AgInₓSc₁₋ₓO₂ (x = 0.233) (R3̄m), random alloy by r2SCAN meta-GGA → volume per atom 14.0 A^3/atom
MoAs2 (C2/m) by r2SCAN meta-GGA → volume per atom 17.0 A^3/atom [observed: MoAs2 (C2): volume = 16.77 Å³/atom (diffraction)]
CdₓMg₁₋ₓSe (x = 0.486) (F4̄3m), random alloy by r2SCAN+rVV10 → volume per atom 27.1 A^3/atom
Sc₄GeTe₃ (Cmmm) by r2SCAN meta-GGA → volume per atom 24.5 A^3/atom
CdₓZn₁₋ₓGeP₂ (x = 0.5) (I4̄2d), random alloy by r2SCAN meta-GGA → volume per atom 21.2 A^3/atom
NiₓCo₁₋ₓTa₂O₆ (x = 0.5) (P4₂/mnm), random alloy by r2SCAN+U → volume per atom 11.4 A^3/atom
strontium iron rhenium oxide (C2/m) by r2SCAN+U → volume per atom 12.4 A^3/atom
(GaₓAl₁₋ₓ)₂O₃ (x = 0.75) (C2/m), random alloy by r2SCAN meta-GGA → volume per atom 10.2 A^3/atom
chalcopyrite magnesium silicon diphosphide by r2SCAN meta-GGA → volume per atom 20.9 A^3/atom [observed: volume = 20.65 Å³/atom (diffraction)]
MoS1.267Te0.733 (P63/mmc), random alloy by r2SCAN+rVV10 → volume per atom 21.3 A^3/atom
LaCuRhSi₂ (I4/mmm), random alloy by r2SCAN meta-GGA → volume per atom 17.4 A^3/atom
SrRu₂O₆ (P6₃/mcm) by r2SCAN meta-GGA → volume per atom 13.8 A^3/atom
Ga2AlN3 (Imm2) by r2SCAN meta-GGA → volume per atom 11.1 A^3/atom
(YₓSb₁₋ₓ)₂O₃ (x = 0.979) (Ia3̄), random alloy by r2SCAN meta-GGA (remark: The cell didn't keep the structure that is given, since the atoms of one kind of site moved 0.13 Å together, so its values are those of a distorted form) → volume per atom 15.0 A^3/atom
HfTi₂C₂ (R3̄m) by r2SCAN meta-GGA → volume per atom 13.2 A^3/atom
Li₂NiCl₅ (Cmcm) by r2SCAN+U+rVV10 → volume per atom 20.4 A^3/atom